Computed values

(10-10)-oriented TiSiC2 surface [P63mc, no. 186], t_film = 14.0 Å by GGA-PBEsol -> theoretical energy gap 0.51 eV
Ta2NbC3 [P-3m1, no. 164] by PET-OMAD-S (machine-learned potential) -> Voigt–Reuss–Hill shear modulus 148.2 GPa, isotropic Young's modulus in the Voigt–Reuss–Hill (VRH) scheme 380.7 GPa, elastic stiffness constant C11 484.9 GPa, elastic stiffness constant C12 178.4 GPa, elastic stiffness constant C13 224.5 GPa, elastic stiffness constant C33 431.7 GPa
SnSi3 [P-4m2, no. 115], neutral Sn antisite on the Si site (Sn_{Si}) (next to 4 Si), 32-atom simulation cell, Sn-rich chemical potentials by GGA-PBEsol -> E_form 0.33 eV
rock-salt HfC [Fm-3m], (001) surface, 9.2 Å film by GGA-PBEsol -> WF 3.99 eV; vs experiment: HfC (Fm-3m): work function 3.4 eV
(110)-oriented HP3-SiS2 surface, t_film = 5.7 Å by PBE0@PBE -> ionization energy 7.76 eV
BAs, substitutional Al on the B site (Al_{B}) in a sheet, 1/16 substitution by GGA-PBE -> unit-cell parameter a 3.389 Å, thickness d from the bottommost to the topmost atom 2.047 Å, avg. dopant–NN distance (3 neighbors) 2.361 Å, relative change in area per atom -0.168 %
(110)-oriented zinc-blende GaBi surface, t_film = 9.1 Å by GGA-PBE -> conduction band minimum below the vacuum level 3.97 eV
VWMoSi6 [Fmm2, no. 42], neutral W antisite on the Si site (W_{Si}) (next to 3 Mo, 5 Si, 1 V and 1 W), 27-site supercell by r2SCAN+SOC (remark: doubtful: the average over energy may be far from the value at the Fermi level itself, and can even change the other way) -> density of states within about 0.4 eV of the Fermi energy 0.253 states/eV per atom
(001)-oriented rock-salt ScSe surface [Fm-3m, no. 225], t_film = 8.1 Å by GGA-PBEsol -> mean nearest-neighbor separation 2.609 Å, slab thickness d between the centres of the outermost atoms 5.794 Å, minimum interatomic distance 2.502 Å
wurtzite BeTe by r²SCAN -> theoretical lowest direct bandgap 3.197 eV; vs experiment: BeTe (zinc blende, F-43m): smallest direct gap 4.1 eV (300 K, optical reflection)
CdI2-type SnSe2 by PET-OMat-S (machine-learned potential) (remark: doubtful: it includes the strain energy of another functional's geometry) -> heat of formation -0.32 eV per atom; vs experiment: formation enthalpy -125 kJ/mol (298 K)
(0001)-oriented ilmenite-type ZnTiO3 surface [R-3, no. 148], t_film = 14.1 Å by GGA-PBE -> theoretical energy gap 3.09 eV; vs experiment: bulk ZnTiO3 (R-3): band gap 3.1 eV
NbMnB2 [Amm2, no. 38] by GGA-PBE -> unit-cell parameter a 3.049 Å, unit-cell edge length b 3.187 Å, unit cell dimension c 8.261 Å, crystal density 7.010 g/cm^3, mean nearest-neighbor separation 2.048 Å, minimum interatomic distance 1.801 Å
Ge4Si3C [R3m, no. 160] by DFT-LDA -> density of states within about 0.4 eV of the Fermi energy 0.111 states/eV per atom
Cu3Ti-type Cu3Sn by PET-OMat-S (machine-learned potential) -> mean atomic volume 14.5 Å³ per atom; vs experiment: volume 14.05 Å³/atom (diffraction)
(110)-oriented HgTe surface [F-43m, no. 216], t_film = 11.6 Å by GGA-PBEsol -> mean nearest-neighbor separation 2.775 Å, slab thickness d between the centres of the outermost atoms 9.612 Å, minimum interatomic distance 2.753 Å
GaAlPSb [R3m, no. 160] by r²SCAN -> theoretical lowest direct bandgap 0.712 eV
In2SiGeO7 [Cm, no. 8] by MACE-MPA-0 (machine-learned potential) -> mean atomic volume 12.9 Å³ per atom
InGa2Al5N8 [P-42m, no. 111], neutral Ga antisite on the Al site (Ga_{Al}) (site 2 of 2), 32-atom supercell, elemental reference states by DFT-LDA (remark: doubtful: it includes the strain energy of another functional's geometry) -> E_form 1.82 eV
Sn2SiGeO8 [Pmmm] by GGA-PBEsol -> CBM effective mass 0.22 m₀
In3AlN4 [Pm, no. 6] by GFN1-xTB (tight binding) -> Debye temperature (elastic) 318.1 K
ZrSe3 [P21/m, no. 11], ultrathin sheet, 2 layers thick by optB86b-vdW -> theoretical energy gap 0.00 eV; vs experiment: bulk ZrSe3 (P21/m): band gap 1.1 eV (single crystal, 295 K, optical absorption)
TaNb2BiO10 [Amm2, no. 38], neutral O-site vacancy (V_{O}) (site 2 of 6), 28-atom supercell, elemental reference states by SevenNet-0 (machine-learned potential) -> E_form -1.11 eV
(0001)-oriented Mn3Fe4 surface [R-3m, no. 166], t_film = 5.6 Å by GGA-PBEsol (remark: doubtful) -> magnetic moment per atom 0.41 Bohr magnetons per atom